Computed values

compound, space group, system, functional, remark, result, measured
Ba2ZrTiO6, Fm-3m, on the lattice of Pb2ZrTiO6, DFT (r2SCAN), -, calculated band gap Eg 2.93 eV, "unstrained Ba2ZrTiO6 (alloy, Pm-3m): band gap = 3.3 eV (diffuse reflectance)"
GaAlO3, Cm, +1.5% uniaxial strain along [100], DFT (PBE), -, a-axis length 12.37 angstrom; lattice constant b 2.999 angstrom; cell parameter along the c axis 5.767 angstrom; D_calc 4.628 g/cc; mean nearest-neighbour distance 1.845 angstrom; minimum distance from Al to its nearest neighbors 1.790 angstrom, -
rhombohedral HgK4As2, "R-3m, no. 166", -, DFT (PBEsol), -, elastic stiffness coefficient c33 39.99 GPa; elastic stiffness coefficient c44 5.04 GPa; Poisson's ratio (Hill) 0.287; polycrystalline longitudinal sound velocity 2.889 km s⁻¹; polycrystalline shear wave velocity 1.579 km s⁻¹; ΘD (elastic) 156.9 K, -
InGa2P2As, Imm2, +1.2% uniaxial strain along [100], DFT (PBE), -, average volume per atom 23.9 Å^3/atom, -
BiSb3S3Te3, -, "sheet, +6% biaxial strain in its plane", DFT (PBE), doubtful, hole effective mass mh* harmonically averaged over directions 0.872 m₀, -
monoclinic Mo4SSe3Te4, "Pm, no. 6", -0.8% axial strain in the [010] direction, r2SCAN+rVV10, -, a-axis length 5.913 angstrom; lattice constant b 3.381 angstrom; cell parameter along the c axis 13.63 angstrom; D_calc 7.088 g/cc; mean nearest-neighbour distance 2.568 angstrom; minimum distance from Se to its nearest neighbors 2.539 angstrom, -
monoclinic SnCdO2, "P21/m, no. 11", using the PbSnO2 cell parameters, HSE06@PBE, -, calculated band gap Eg 1.12 eV, -
tetragonal Cu2NF, "P-4m2, no. 115", -, PBE+D3(BJ), -, average volume per atom 11.8 Å^3/atom, -
trigonal Ge3Sb4, "P31c, no. 159", -, DFT (r2SCAN), -, average volume per atom 31.6 Å^3/atom, -
orthorhombic Nb2O5, "Pbam, no. 55", -, DFT (PBE), -, calculated smallest direct gap 2.551 eV, "Nb2O5 (orthorhombic, Pbam): band gap = 3.5 eV"
rhombohedral InFeO3, "R32, no. 155", -, DFT (PBEsol), not the ground state, average volume per atom 11.4 Å^3/atom, "InFeO3 (P63/mmc): volume = 11.67 Å³/atom (296 K, diffraction)"
corundum-type In2O3, "R-3c, no. 167", -, PBE+D3, doubtful, hole effective mass mh* harmonically averaged over directions 1.656 m₀, -
tetragonal ordered AlP0.25Sb0.75, "P-4m2, no. 115", "+3% shear, axes [001] and [110]", optB88-vdW, -, calculated band gap Eg 0.86 eV, -
cubic MoInCsS4, "F-43m, no. 216", -, PET-OMat-S (machine-learned potential), -, softest optical mode frequency at q = 0 (negative if unstable) -71.71 cm^-1, -
orthorhombic ordered TiSi0.5Ge0.5, "Pmma, no. 51", +1.5% isotropic strain within the (100) plane, DFT (PBEsol), -, average volume per atom 17.2 Å^3/atom, -
1T-HfS2, -, -, PBE+D3(BJ), -, average volume per atom 21.5 Å^3/atom, -
monoclinic VMgAsO6, "Cm, no. 8", -, PBE0, -, calculated smallest direct gap 4.651 eV, -
cubic Hf3GeO8, "P-43m, no. 215", -2% isotropic strain within the (111) plane, DFT (PBE), -, strain energy per atom 9.052 meV atom⁻¹; direction-averaged in-plane stress σip (positive for tension) -6.540 GPa, -
trigonal MoWS3Se, "P3m1, no. 156", -, rev-vdW-DF2, -, average volume per atom 18.8 Å^3/atom, -
NaLiC2, Imm2, -, r2SCAN+D3(BJ), -, calculated smallest direct gap 3.828 eV, -
GeSiO4, C2, +1.5% uniaxial strain along [001], DFT (r2SCAN), -, longest Si–neighbour distance in the first coordination sphere 1.621 angstrom; average lateral strain -0.361 %, -
orthorhombic Sc2BiN3, "Immm, no. 71", -, DFT (PBE), -, B0 163 GPa, -
NiAs-type CuSn, -, +0.5% axial strain in the [0001] direction, DFT (LDA), -, "N(E) within ~0.2 eV of EF 0.322 states/eV per atom; Fermi velocity averaged over the Fermi surface 11.19 10⁵ m/s; strain energy per atom 0.289 meV atom⁻¹; σ (uniaxial, tension positive) 0.808 GPa", -
monoclinic WO3, "P21/c, no. 14", +2% isotropic strain within the (001) plane, CHGNet 0.3.0 (machine-learned potential), doubtful, average volume per atom 14.9 Å^3/atom, unstrained WO3 (P21/c): volume = 13.22 Å³/atom (diffraction)
Al4TeSe2S, P3m1, -, PBE+D4, -, softest optical mode frequency at q = 0 (negative if unstable) 22.68 cm^-1, -
Hg2SSe, P4/nmm, -, SevenNet-l3i5 (machine-learned potential), without LO-TO splitting, highest phonon wavenumber at q = 0 (without LO–TO splitting) 230 cm^-1, -
cubic Ru16V6AsP6, "Fm-3m, no. 225", -, DFT (PBE), -, heat of formation -0.21 eV/atom, -
NbS2, -, sheet, DFT (PBEsol), without LO-TO splitting, highest phonon wavenumber at q = 0 (without LO–TO splitting) 405 cm^-1, -
rhombohedral ordered In1.5Ga0.5O3, "R32, no. 155", +2.25% isotropic strain within the (10-10) plane, DFT (PBEsol), -, strain energy per atom 8.993 meV atom⁻¹; direction-averaged in-plane stress σip (positive for tension) 5.526 GPa, -
antifluorite Cu2S, -, -, PBE+D4, -, average volume per atom 13.9 Å^3/atom, Cu2S (P43212): volume = 15.02 Å³/atom (diffraction)
trigonal Zn4TeSSe2, "P3m1, no. 156", -2% isotropic strain within the (0001) plane, DFT (LDA), -, strain energy per atom 8.629 meV atom⁻¹; direction-averaged in-plane stress σip (positive for tension) -2.972 GPa, -
TaW3O8, Pmmm, "-2.25% biaxial strain in the (100) plane, other dimensions held", DFT (LDA), -, N(E) within ~0.4 eV of EF 0.389 states/eV per atom, -